Computed values

Heusler VMn2Al in Fm-3m, (110) surface, 8.1 Å thick film
functional: DFT-LDA
remark: doubtful
near-Fermi-level density of states (DOS, window half-width ≈ 0.2 eV): 1.022 states/eV per atom
spin polarization near E_F: -36.91 %
largest atomic spin magnetic moment: 2.032 μ_B

CaCo2As2, thin (101)-oriented layer, film thickness ~11 Å, plane indexed on the ordered lattice
functional: DFT (PBEsol)
magnetic moment: 0.04 Bohr magnetons per atom

Sb4S3Te3, neutral S-on-Sb antisite (next to 2 S and 4 Te) in a sheet, 20-atom supercell, referenced to the pure elements
functional: RPBE
remark: doubtful: it includes the strain energy of another functional's geometry
E_form: 1.00 eV

CuBiOTe in P4/nmm, (100) surface, 6.1 Å thick film
functional: DFT (PBE)
specific surface energy: 0.35 J/m^2

1T-PtSSe, Cl substitutional on S, 16.7% Cl substitution
functional: PBE+D3(BJ)
remark: doubtful
near-Fermi-level density of states (DOS, window half-width ≈ 0.4 eV): 0.279 states/eV per atom

Pt3TeSe5 in P3m1
functional: rev-vdW-DF2
near-Fermi-level density of states (DOS, window half-width ≈ 0.4 eV): 0.289 states/eV per atom

Sn3Si5 in Amm2
functional: r2SCAN meta-GGA
enthalpy of formation: 0.16 eV atom⁻¹

Hf2SSe3 in P3m1, I substitutional on S, on 1 of 4 sublattice sites
functional: PBE+D3(BJ)
substitutional energy: 0.84 eV

Al6AsP2Sb3 in Cm, (010) surface, 6.2 Å thick film
functional: DFT (PBE)
remark: doubtful: it includes the strain energy of another functional's geometry
specific surface energy: 0.65 J/m^2

Ga2BP3 in Pm
functional: r2SCAN meta-GGA
theoretical maximum bandgap in the neighbourhood of the Fermi energy: 0.997 eV
theoretical E_LUMO − E_HOMO: 0.997 eV

Al4P2AsSb in R3m
functional: HSE06 hybrid DFT
theoretical E_g (direct): 1.369 eV

TiMoAl6 in C2/m
functional: DFT (PBE)
enthalpy of formation: -0.36 eV atom⁻¹

NiCuAl2 in P4/mmm, (110) surface, 4.1 Å film
functional: DFT (PBEsol)
⟨d_NN⟩: 2.465 Å
distance between the top and bottom atomic planes of the slab: 2.164 Å
shortest interatomic distance: 2.434 Å

W2SSe3 in P2/m, atomically thin sheet, 1-layer
functional: PBE+D3(BJ)
remark: doubtful
electron affinity (EA): 3.37 eV

3R-molybdenum disulfide, atomically thin sheet, 1-layer
functional: r2SCAN meta-GGA
E_vac − E_VBM: 6.11 eV
lab value: MoS2 (2H monolayer, P63/mmc): ionisation energy 6.02 eV (monolayer, UPS)

Al2Cu in P-3m1
functional: EAM (force field)
remark: doubtful: it relaxed to a cell whose proportions differ from the given one's by over 8%
atomic volume: 15.2 Å³/atom
lab value: Al2Cu (I4/mcm): volume 14.96 Å³/atom (diffraction)